{"compound": "NaCu3S2", "space_group": "R-3m", "method": "r²SCAN", "mean atomic volume [Å3/atom]": 16.3}
{"compound": "trigonal InGa3P3Sb", "space_group": "P3m1", "method": "PET-MAD-S 1.6 (machine-learned potential)", "mean atomic volume [Å3/atom]": 23.7}
{"compound": "orthorhombic Ga4SnSb2Te", "space_group": "Fmm2", "system": "Fmm2 atomic arrangement", "method": "PET-MAD-S 1.6 (machine-learned potential)", "mean atomic volume [Å3/atom]": 29.6}
{"compound": "orthorhombic GeH3Cl", "space_group": "Cmc21", "system": "(001)-plane biaxial strain: -2%", "method": "HSE06+D3", "mean atomic volume [Å3/atom]": 16.5}
{"compound": "monoclinic Mg2Ru3O8", "space_group": "C2/m", "method": "SevenNet-l3i5 (machine-learned potential)", "mean atomic volume [Å3/atom]": 11.3}
{"compound": "tetragonal Pd6AuCu", "space_group": "P4/mmm", "system": "-1.2% [001] uniaxial strain", "method": "GGA-PBEsol", "mean atomic volume [Å3/atom]": 14.4}
{"compound": "monoclinic Hf3Ta2N5", "space_group": "C2/m", "method": "GGA-PBEsol", "mean atomic volume [Å3/atom]": 11.0}
{"compound": "rhombohedral Ti2CoCuAl4", "space_group": "R-3m", "system": "(11-20)-plane biaxial strain: -0.5%", "method": "EAM (force field)", "mean atomic volume [Å3/atom]": 16.0}
{"compound": "orthorhombic TaPd3Si5", "space_group": "Imm2", "method": "GGA-PBEsol", "mean atomic volume [Å3/atom]": 16.4}
{"compound": "orthorhombic Hf2MoC2N", "space_group": "Imm2", "method": "r²SCAN", "mean atomic volume [Å3/atom]": 11.6}
{"compound": "L10 TiRh", "method": "SCAN", "mean atomic volume [Å3/atom]": 14.6, "observed": "volume = 14.95 Å³/atom (diffraction)"}
{"compound": "monoclinic YbHOSe", "space_group": "P21/m", "method": "MS2", "mean atomic volume [Å3/atom]": 15.6}